| Compound | Space group | System | Method | Result | expt. |
|---|---|---|---|---|---|
| InAl2N3 | P3m1 | - | DFT (PBEsol) | elastic constant C33 380.4 GPa; elastic constant C44 68.88 GPa; Poisson's ratio (Hill average) 0.289; Vickers hardness (empirical estimate) 12.84 GPa; longitudinal speed of sound in a polycrystal 7.697 km/s; transverse speed of sound in a polycrystal 4.193 km/s | - |
| S1 Te1 Zn2 | P$\bar{4}$m2, no. 115 | - | DFT (PBEsol) | elastic constant C33 84.27 GPa; elastic constant C44 36.09 GPa; Poisson's ratio (Hill average) 0.306; longitudinal speed of sound in a polycrystal 4.383 km/s; transverse speed of sound in a polycrystal 2.316 km/s; elastic Debye temperature 269.8 K | - |
| lutetium arsenate (LuAsO$_4$) | I4$_1$/amd, no. 141 | - | DFT (PBEsol) | elastic constant C33 338.8 GPa; elastic constant C44 69.11 GPa; Poisson's ratio (Hill average) 0.309; longitudinal speed of sound in a polycrystal 5.813 km/s; transverse speed of sound in a polycrystal 3.058 km/s; elastic Debye temperature 436.8 K | - |
| AgGaTe2 | I-42d | - | DFT (PBEsol) | elastic constant C33 62.23 GPa; elastic constant C44 24.33 GPa; Poisson's ratio (Hill average) 0.336; longitudinal speed of sound in a polycrystal 3.490 km/s; transverse speed of sound in a polycrystal 1.735 km/s; elastic Debye temperature 186.9 K | longitudinal speed of sound 2.99 km/s, Debye temperature 212 K (chalcopyrite) |
| TiWC | I-4m2 | - | DFT (PBEsol) | elastic constant C33 307.1 GPa; elastic constant C44 99.95 GPa; Drude plasma energy (mean over directions) 3.190 eV; Drude plasma energy (in the basal plane) 3.325 eV; Drude plasma energy (along c) 2.900 eV; resistivity times mean free path, ρλ (mean over directions) 15.12 10⁻¹⁶ Ω m² | - |
| VN | P-6m2 | on the lattice of TaN | DFT (PBEsol) | elastic constant C33 432.3 GPa; elastic constant C44 108.7 GPa; Poisson's ratio (Hill average) 0.042; longitudinal speed of sound in a polycrystal 7.307 km/s; transverse speed of sound in a polycrystal 5.054 km/s; elastic Debye temperature 744.5 K | VN (Fm-3m): Poisson's ratio 0.256 (film, VRH average of measured elastic constants); unstrained VN (NaCl type, Fm-3m): Debye temperature 527 K (298 K, diffraction, X-ray Debye-Waller factors) |
| Al1 B1 P2 | R3m, no. 160 | - | DFT (PBEsol) | elastic constant C33 282.9 GPa; elastic constant C44 60.55 GPa; Poisson's ratio (Hill average) 0.228; Vickers hardness (empirical estimate) 10.83 GPa; longitudinal speed of sound in a polycrystal 8.824 km/s; transverse speed of sound in a polycrystal 5.237 km/s | - |
| β-cristobalite SiO2 | I-42d | -1.5% biaxial strain in the (001) plane | DFT (PBEsol) | elastic constant C33 88.52 GPa; elastic constant C44 22.94 GPa; energy relative to the unstrained cell 0.991 meV/atom; mean in-plane stress, positive in tension -0.575 GPa; Poisson's ratio (Hill average) 0.076; longitudinal speed of sound in a polycrystal 5.322 km/s | unstrained SiO2 (amorphous): Poisson's ratio 0.17 (glass), longitudinal speed of sound 5.95 km/s (isotropic glass) |
| Al2BP3 | P3m1 | - | DFT (PBEsol) | elastic constant C33 237.6 GPa; elastic constant C44 46.10 GPa; Poisson's ratio (Hill average) 0.264; Vickers hardness (empirical estimate) 8.299 GPa; longitudinal speed of sound in a polycrystal 8.282 km/s; transverse speed of sound in a polycrystal 4.688 km/s | - |
| thallium bismuth telluride (TlBiTe$_2$) | R$\bar{3}$m, no. 166 | - | DFT (PBEsol) | elastic constant C33 43.44 GPa; elastic constant C44 33.02 GPa; Poisson's ratio (Hill average) 0.251; longitudinal speed of sound in a polycrystal 2.767 km/s; transverse speed of sound in a polycrystal 1.597 km/s; elastic Debye temperature 163.3 K | - |
| B1 La1 Mg1 N1 | P4/nmm, no. 129 | - | DFT (r2SCAN) | elastic constant C33 252.8 GPa; elastic constant C44 56.31 GPa; Poisson's ratio (Hill average) 0.250 | - |
| tantalum tungsten molybdenum phosphide TaWMoP$_3$ | P3m1, no. 156 | - | DFT (PBEsol) | elastic constant C33 486.6 GPa; elastic constant C44 199.9 GPa; Drude plasma energy (mean over directions) 4.573 eV; Drude plasma energy (in the basal plane) 4.225 eV; Drude plasma energy (along c) 5.200 eV; resistivity times mean free path, ρλ (mean over directions) 12.71 10⁻¹⁶ Ω m² | - |
| CdAlInSe4 | I-4 | - | DFT-LDA | elastic constant C33 55.73 GPa; elastic constant C44 28.22 GPa; highest zone-centre vibration of the computed cell 374.1 cm⁻¹; energy of mixing from CdAl2Se4 and CdIn2Se4 in the I-4 structure -2.147 meV/atom; Poisson's ratio (Hill average) 0.275; longitudinal speed of sound in a polycrystal 3.516 km/s | - |
| HfZr3Al2C2 | P3m1 | - | DFT (r2SCAN) | elastic constant C33 248.7 GPa; elastic constant C44 100.3 GPa; Poisson's ratio (Hill average) 0.195; longitudinal speed of sound in a polycrystal 6.507 km/s; transverse speed of sound in a polycrystal 4.007 km/s; elastic Debye temperature 510.1 K | - |
| Cu-Ir compound CuIr | P$\bar{6}$m2, no. 187 | - | vdW-DF-cx | elastic constant C33 387.3 GPa; elastic constant C44 53.53 GPa; Poisson's ratio (Hill average) 0.339; longitudinal speed of sound in a polycrystal 4.815 km/s; transverse speed of sound in a polycrystal 2.379 km/s; elastic Debye temperature 336.6 K | - |
| NbTaC2 | P4/nmm | - | DFT (r2SCAN) | elastic constant C33 708.8 GPa; elastic constant C44 183.6 GPa; Poisson's ratio (Hill average) 0.226; longitudinal speed of sound in a polycrystal 7.464 km/s; transverse speed of sound in a polycrystal 4.439 km/s; elastic Debye temperature 654.4 K | - |
| delafossite silver indium oxide | - | at 4 GPa | DFT (PBEsol) | elastic constant C33 359.2 GPa; elastic constant C44 6.92 GPa; Poisson's ratio (Hill average) 0.406 | - |
| C1 Ge2 Si1 | P$\bar{4}$m2, no. 115 | -1.5% biaxial strain in the (001) plane | DFT (PBEsol) | elastic constant C33 221.1 GPa; elastic constant C44 95.44 GPa; energy relative to the unstrained cell 4.967 meV/atom; mean in-plane stress, positive in tension -3.272 GPa; Poisson's ratio (Hill average) 0.244; longitudinal speed of sound in a polycrystal 6.752 km/s | - |
| In4P3As | P-4m2 | - | DFT (PBEsol) | elastic constant C33 90.04 GPa; elastic constant C44 41.04 GPa; Poisson's ratio (Hill average) 0.292; Vickers hardness (empirical estimate) 4.667 GPa; longitudinal speed of sound in a polycrystal 4.589 km/s; transverse speed of sound in a polycrystal 2.489 km/s | - |
| sodium indate (NaInO$_2$) | R$\bar{3}$m, no. 166 | - | DFT-LDA | elastic constant C33 155.1 GPa; elastic constant C44 49.61 GPa; Poisson's ratio (Hill average) 0.256; longitudinal speed of sound in a polycrystal 5.753 km/s; transverse speed of sound in a polycrystal 3.297 km/s; elastic Debye temperature 476.9 K | - |
| As1 F1 Sr1 Zn1 | P4/nmm, no. 129 | - | DFT (PBEsol) | elastic constant C33 79.63 GPa; elastic constant C44 32.90 GPa; Poisson's ratio (Hill average) 0.266; longitudinal speed of sound in a polycrystal 4.362 km/s; transverse speed of sound in a polycrystal 2.464 km/s; elastic Debye temperature 307.2 K | - |
| Pd-Cd compound Pd$_2$Cd$_3$ | P$\bar{3}$m1, no. 164 | - | DFT (PBEsol) | elastic constant C33 192.3 GPa; elastic constant C44 17.58 GPa; Poisson's ratio (Hill average) 0.390; longitudinal speed of sound in a polycrystal 3.768 km/s; transverse speed of sound in a polycrystal 1.603 km/s; elastic Debye temperature 201.3 K | - |
| PtS | P42/mmc | at 6 GPa | DFT (PBEsol) | elastic constant C33 375.8 GPa; elastic constant C44 23.64 GPa; Poisson's ratio (Hill average) 0.420; longitudinal speed of sound in a polycrystal 4.478 km/s; transverse speed of sound in a polycrystal 1.658 km/s; elastic Debye temperature 215.6 K | - |
| sodium mercury oxide Na$_2$HgO$_2$ | I4/mmm, no. 139 | - | DFT (PBEsol) | elastic constant C33 172.3 GPa; elastic constant C44 13.54 GPa; Poisson's ratio (Hill average) 0.285; longitudinal speed of sound in a polycrystal 3.625 km/s; transverse speed of sound in a polycrystal 1.988 km/s; elastic Debye temperature 264.9 K | - |